First-principles data

| compound | space group | system | method | remark | result | measured |
|---|---|---|---|---|---|---|
| GeSi2 | P3m1 | As substituting for Si (site 1 of 8), 1 in 32 | GGA-PBEsol | - | a-axis length 3.900 angstrom; c 19.05 angstrom; average bond length at the dopant site (4 nearest neighbors) 2.468 angstrom; relative change in mean atomic volume 0.214 % | - |
| Fe2As | P4/nmm | Ni substituting for Fe (12-fold site), 1 in 16 | GGA-PBEsol | - | energy of substitution -0.18 eV | - |
| B2 PtAl | Pm3̄m, #221 | (110) surface plane, 4.3 Å film | GGA-PBE | doubtful: it includes the strain energy of another functional's geometry | γ_surf 1.04 J m⁻² | - |
| TlAlF4 | P4/mmm | - | GGA-PBEsol | - | mean high-frequency relative permittivity 2.833; directionally averaged long-wavelength refractive index 1.683; Δn (ne − no) -0.115 | - |
| AuCuSn₂ | Pnnm, #58 | - | DFT-LDA | - | volume 20.0 Å^3/atom | - |
| TiS2 | P-3m1 | sheet, 3 layers | DFT-LDA | doubtful | DOS within ~0.2 eV of EF 0.181 states/eV per atom | - |
| titanium orthosilicate | Cmmm, #65 | (100) surface plane, 12.5 Å film | HSEsol | - | VBM depth below vacuum 8.78 eV | - |
| LaRu₃Si₂ | P6/mmm, #191 | Ga(Si), 25% Ga | DFT-LDA | - | DOS within ~0.4 eV of EF 0.922 states/eV per atom | - |
| Y₈Bi₃SbS₆ | P6̄m2, #187 | - | r2SCAN meta-GGA | doubtful: it includes the strain energy of another functional's geometry | ΔHf -1.70 eV atom⁻¹ | - |
| tetragonal yttrium dicarbide | - | (100) surface plane, 3.6 Å film | DFT-LDA | - | calculated band gap Eg 0.00 eV | bulk YC2 (I4/mmm): band gap 0 eV (a metal, no gap) |
| CsI | Fm-3m | (001) surface, 11.7 Å film | HSE06+D3(BJ) | - | EA 1.30 eV | CsI (Pm-3m): electron affinity 0.1 eV |
| AgAu4CuSn6 | R3 | - | r2SCAN meta-GGA | - | DOS within ~0.4 eV of EF 0.347 states/eV per atom | - |
| Al5PSbAs3 | P1 | - | GGA-PBEsol | - | calculated largest energy gap near the Fermi level 0.650 eV; calculated occupied-unoccupied gap 0.650 eV | - |
| Al₃P₂As | P3m1, #156 | - | GGA-PBEsol | - | single-crystal elastic constant C13 43.67 GPa; single-crystal elastic constant C33 157.6 GPa; single-crystal elastic constant C44 38.34 GPa | - |
| CoCuSn2 | P-3m1 | Zn substituting for Co, 11.1% Zn | r2SCAN meta-GGA | - | DOS within ~0.4 eV of EF 0.578 states/eV per atom | - |
| In₄AlN₂Sb₃ | R3m, #160 | (112̄0) surface plane, 4.1 Å film | r2SCAN+D3(BJ)-ATM | - | VBM depth below vacuum 5.21 eV | - |
| orthorhombic lanthanum scandate | - | (001) surface plane, 8.5 Å film | GGA-PBE | - | EA 2.00 eV | - |
| GeSb2Te4 | R3m | - | MACE-MPA-0 (machine-learned potential) | doubtful: it includes the strain energy of another functional's geometry | ΔHf -0.14 eV atom⁻¹ | GeSb2Te4 (phase not stated): formation enthalpy -92 kJ/mol |
| Ir₄Pd₄Ge₃Si₅ | Pm, #6 | - | r2SCAN meta-GGA | - | volume 15.0 Å^3/atom | - |
| ZrTiN | Cmmm, #65 | O(N) (next to 4 Ti and 2 Zr), 1 in 8 | GGA-PBE | - | DOS within ~0.4 eV of EF 0.564 states/eV per atom | - |
| Na2TaO3 | C2/m | Pb substituting for Na (site 2 of 3), 1 in 12 | PET-OMat-S (machine-learned potential) | - | energy of substitution 4.12 eV | - |
| LaIrP | I4₁md, #109 | (110) surface plane, 5.8 Å film | GGA-PBEsol | - | γ_surf 1.23 J m⁻² | - |
| Au₂CuSn₃ | P3̄1m, #162 | - | PET-OMat-S (machine-learned potential) | - | modulus of rigidity (Hill average) 21.66 GPa; E_Hill 59.16 GPa; single-crystal elastic constant C11 90.68 GPa; single-crystal elastic constant C12 61.02 GPa; single-crystal elastic constant C13 56.42 GPa; single-crystal elastic constant C33 141.4 GPa | - |
| MnP-type iridium monosilicide | - | (100) surface plane, 8.4 Å film | PET-MAD-S 1.6 (machine-learned potential) | - | γ_surf 2.65 J m⁻² | - |